Formula, Symmetry, Case, Theory, Result, lab value
In2Pb, Fm-3m, -, WC+SOC, mean Fermi velocity 6.101 10⁵ m/s, -
CSi4, Imm2, +4.5% biaxial strain in the (001) plane, DFT-r2SCAN, volume 16.4 Å³ per atom, -
YAlO2S, P4mm, -1.2% isotropic strain within the (001) plane, DFT (LDA), calculated band gap 3.39 eV, -
Y2Zn17, R-3m, +1.2% isotropic strain within the (0001) plane, MACE-MPA-0 (machine-learned potential), volume 16.3 Å³ per atom, unstrained Y2Zn17 (R-3m): volume = 16.07 Å³/atom (diffraction)
LaAgSbF, P4/nmm, -, PET-MAD-S 1.6 (machine-learned potential), formation energy -1.98 eV per atom, -
TbCuC2, Amm2, -, DFT-PBEsol, net magnetic moment 1.44 μB per atom, -
KScHfTiO6, F-43m, -, DFT-PBEsol, mean electron effective mass 0.69 electron masses, -
Ga2SeTe2, Imm2, "+2.25% uniaxial strain along [100], other dimensions held", GLLB-SC, mean electron effective mass 0.16 electron masses, -